CdSr$_{2}$RhO$_{5}$ (Immm, orthorhombic) by r2SCAN meta-GGA -> volume 14 Å³ per atom
CO2 (P42/mnm), started as P41212 by r2SCAN meta-GGA (remark: doubtful: it includes the strain energy of another functional's geometry) -> formation energy -1.3 eV per atom
CdMg$_{4}$S$_{2}$Se$_{3}$ (Imm2, orthorhombic) by r²SCAN+rVV10 (remark: doubtful) -> hole mass (harmonic mean over directions) 0.690 m_e
Ti$_{4}$AlSiC$_{2}$ (P$\bar{6}$m2, hexagonal) by DFT-LDA -> density of states within about 0.2 eV of the Fermi level 0.367 states/eV per atom
V5Mo (P-3m1) by DFT (PBEsol) -> density of states within about 0.2 eV of the Fermi level 1.439 states/eV per atom, shear modulus (Hill average) 47.94 GPa, Young's modulus (Hill average) 133.7 GPa, elastic constant C11 269.5 GPa, elastic constant C12 172.9 GPa, elastic constant C13 191.9 GPa
tetragonal trizinc diphosphide, [001] axis strained uniaxially by +1.2% by r2SCAN meta-GGA -> mean transverse strain -0.352 %
stannite Cu$_{2}$CdSiTe$_{4}$ by r2SCAN meta-GGA -> hole mass (harmonic mean over directions) 0.195 m_e
Tl$_{2}$SeCl$_{4}$Br$_{2}$ (I4/mmm, tetragonal), under biaxial strain of +3% in the (001) plane, other dimensions fixed by DFT (PBEsol) -> calculated smallest direct gap 2.332 eV
NbRuCo4 (F-43m) by DFT (PBEsol) -> lattice constant a 6.581 Å, density 10.02 g/cm³, mean distance to the nearest neighbour 2.454 Å, shortest distance from Co to its first shell of neighbours 2.317 Å, longest distance from Co to its first shell of neighbours 2.337 Å
SrY$_{2}$S$_{4}$ (P2/m, monoclinic) by HSE12s -> calculated smallest direct gap 2.556 eV; vs measured: SrY2S4 (orthorhombic, Pnma): band gap = 3.1 eV
BaCdAu$_{2}$As$_{2}$ (P$\bar{3}$m1, trigonal) by PET-OMat-S (machine-learned potential) -> elastic constant C11 115.4 GPa, elastic constant C12 60.09 GPa, elastic constant C13 37.43 GPa, elastic constant C33 58.00 GPa, elastic constant C44 -17.97 GPa
Sn$_{2}$ZnO$_{3}$ (P2$_{1}$/m, monoclinic) by HSE06 hybrid DFT -> calculated band gap 1.3 eV
Ni$_{2}$Sn$_{3}$ (P$\bar{3}$m1, trigonal), at the lattice parameters of Ni$_{2}$In$_{3}$ by DFT (PBEsol) -> density of states within about 0.2 eV of the Fermi level 0.495 states/eV per atom
Ir$_{3}$AgCu$_{2}$ (P3m1, trigonal), (10$\bar{1}$0)-plane biaxial strain: +1% by MACE-MPA-0 (machine-learned potential) -> volume 14 Å³ per atom
SnGeSc4Te8 (No. 160) by PET-MAD-S 1.6 (machine-learned potential) -> formation energy -1.0 eV per atom
CdSbAs (P3m1, trigonal) by MS0 -> volume 24 Å³ per atom
Sn$_{3}$Ge$_{12}$Pb (P3m1, trigonal), [11$\bar{2}$0] axis strained uniaxially by +0.5% by PET-OMat-S (machine-learned potential) -> volume 28 Å³ per atom
Ti$_{3}$VC$_{2}$P$_{2}$ (P$\bar{3}$m1, trigonal) by r2SCAN meta-GGA -> lattice constant a 3.155 Å, lattice constant c 22.57 Å, density 4.790 g/cm³, mean distance to the nearest neighbour 2.221 Å
Cd$_{3}$In (Pm$\bar{3}$m, cubic), (001)-plane biaxial strain: +2.4% by r²SCAN-L -> volume 24 Å³ per atom
MnFe$_{2}$Co$_{4}$Pt$_{2}$ (P3m1, trigonal), (0001)-plane biaxial strain: +1% by MACE-MPA-0 (machine-learned potential) -> volume 13 Å³ per atom
CdMn2O4 (Imma) by HSE03 -> calculated band gap 1.4 eV
InBiSe$_{2}$ (C2/m, monoclinic) by SCAN+rVV10 (remark: doubtful: it includes the strain energy of another functional's geometry) -> formation energy -0.4 eV per atom
CH4 (I-43m), at 0.5 GPa by rVV10 -> electron effective mass 0.64 electron masses
C6H3Cl3 (C2/c), -0.8% biaxial strain in the (001) plane by HSE06+D3 -> lattice constant a 9.488 Å, lattice constant b 11.21 Å, lattice constant c 7.242 Å, density 1.663 g/cm³, mean distance to the nearest neighbour 1.315 Å, shortest distance from H to its first shell of neighbours 1.082 Å
SrB$_{2}$S$_{4}$ (R$\bar{3}$, rhombohedral), under biaxial strain of +3% in the (0001) plane, other dimensions fixed by TASK -> calculated band gap 4.1 eV
InGa$_{4}$P$_{3}$Bi$_{2}$ (R3m, rhombohedral) by MACE-MPA-0 (machine-learned potential) -> volume 27 Å³ per atom
tantalum(V) fluoride (TaF$_{5}$) (P4/n, tetragonal) by rev-vdW-DF2 -> volume 14 Å³ per atom; vs measured: TaF5 (C2/m): volume = 14.23 Å³/atom (diffraction)
Co$_{2}$PdSiO$_{4}$ (Fmm2, orthorhombic) by DFT (PBEsol) -> largest spin moment on one atom 2.321 μB
Mg$_{2}$NiAl (P6$_{3}$/mmc, hexagonal) by PET-OMat-S (machine-learned potential) -> volume 17 Å³ per atom
Al$_{8}$P$_{5}$Bi$_{3}$ (Amm2, orthorhombic) by HSE06 hybrid DFT -> density 4.277 g/cm³, mean distance to the nearest neighbour 2.466 Å, lattice constant a 4.089 Å, lattice constant b 8.196 Å, lattice constant c 23.12 Å, mean distance from the Bi site to its 4 nearest neighbours 2.666 Å
Gd$_{3}$SbO$_{3}$ (C2/m, monoclinic), pressurized to 10 GPa by DFT (PBEsol) (remark: not the ground state) -> magnetic moment 3.0 μB per atom
Fe3Cu2Co2 (C2/m) by r2SCAN meta-GGA -> density of states within about 0.2 eV of the Fermi level 0.661 states/eV per atom, spin polarisation near the Fermi level -65.00 %, largest spin moment on one atom 2.954 μB